{"compound": "rhombohedral lead cadmium selenide (PbCdSe2)", "space_group": "R-3m", "method": "GGA-PBE", "remark": "without LO-TO splitting", "highest zone-center phonon frequency [cm-1]": 145}
{"compound": "zinc-blende BP", "space_group": "F-43m", "system": "-3% biaxial strain in the (001) plane", "method": "GW (G0W0@PBE)", "calculated band gap [eV]": 1.50, "measured": "unstrained BP (adamantine, F-43m): band gap = 2.0 eV (300 K)"}
{"compound": "NiCu2Al", "space_group": "F-43m", "method": "GGA-PBEsol", "volume [Å³/atom]": 11.6}
{"compound": "monoclinic intermetallic PtCuAl2", "space_group": "P2/m", "method": "GGA-PBEsol", "formation energy [eV/atom]": -0.49}
{"compound": "trigonal indium aluminum nitride (InAlN2)", "space_group": "P3m1", "method": "GGA-PBEsol", "remark": "without LO-TO splitting", "highest zone-center phonon frequency [cm-1]": 707}
{"compound": "B2 ruthenium aluminide", "space_group": "Pm-3m", "method": "r²SCAN", "density of states within about 0.4 eV of the Fermi level [states/eV per atom]": 0.715}
{"compound": "cubic Li4Cl3F", "space_group": "Pm-3m", "method": "DFT-LDA", "volume [Å³/atom]": 13.7}
{"compound": "α-titanium", "system": "P = 15 GPa", "method": "DFT-LDA", "calculated band gap [eV]": 0.00, "measured": "Ti (P63/mmc) at ambient pressure: band gap = 0 eV (a metal, no gap)"}